Simulation summary

rev-vdW-DF2 run on BiCl5 in P63/mmc finished: enthalpy of formation = -0.6 eV atom⁻¹
PET-MAD-S 1.6+D3(BJ) (machine-learned potential) run on N in P-1, at 1 GPa (remark: doubtful: it relaxed to a cell whose proportions differ from the given one's by over 8%) finished: mean atomic volume = 18 Å³ per atom
OFR2 run on orthorhombic nickel monosilicide in Pnma, +3.6% shear strain between [001] and [100] finished: mean density of states in a window of roughly ±0.2 eV centred on EF = 0.276 states/eV per atom, E(ε) − E(0) = 6.948 meV atom⁻¹, τ = 5.173 GPa
HSE06@PBE run on CSi7 in I-42m finished: computed bandgap = 1.0 eV
LDA run on graphite (C) in P63/mmc finished: mean atomic volume = 8 Å³ per atom [expt.: volume 8.82 Å³/atom (diffraction)]
GW (G0W0@PBEsol) run on MgS6Zn5 in C222 finished: computed bandgap = 3.4 eV
LDA run on Ba2SrIrO6 in Fm-3m finished: mean density of states in a window of roughly ±0.2 eV centred on EF = 0.541 states/eV per atom, spin polarisation near the Fermi level = 26.76 %, highest spin moment of any atom = 1.170 μB
WC run on Al3As6In4N in R3m finished: computed bandgap = 0.0 eV
optB88-vdW run on AlCu2GaO4 in P-3m1, +0.8% biaxial strain in the (0001) plane finished: E(ε) − E(0) = 1.086 meV atom⁻¹, average in-plane normal stress (+ tensile, − compressive) = 2.389 GPa
HSE06+D3(BJ) run on AgCNO in Cm finished: computed bandgap = 3.7 eV
GGA-PBEsol run on CrN5W3Zr in R3m (remark: doubtful: the cell's symmetry or starting geometry may have kept it from a lower structure) finished: mean density of states in a window of roughly ±0.2 eV centred on EF = 0.516 states/eV per atom, spin polarisation near the Fermi level = 7.11 %, highest spin moment of any atom = 2.445 μB
HSE run on Ba2Lu4O9Sr in R32 finished: computed Eg^dir = 4.653 eV